First-principles data

In the lab, unstrained Ge2N2O (Cmc21) shows a volume of 13.68 Å³/atom (diffraction). orthorhombic Ge$_2$N$_2$O [Imm2, no. 44] (+1.6% biaxial strain parallel to (001)) was studied in DFT (r2SCAN), where its V/N equals 14.1 Å3/atom.
In the lab, Y2Si2O7 (C2/m) shows a volume of 12.91 Å³/atom (100 K, diffraction). thortveitite-type YDS was studied in MACE-MPA-0 (machine-learned potential), where its V/N equals 13.5 Å3/atom.
Within hybrid DFT (HSE06), CuAlBi [P63mc] is found to have a V/N of 21.6 Å3/atom.
Within rev-vdW-DF2, tetragonal In$_2$Al$_2$PAs$_3$ [P-4m2, no. 115] (-1% biaxial strain parallel to (110)) is found to have a V/N of 25.4 Å3/atom.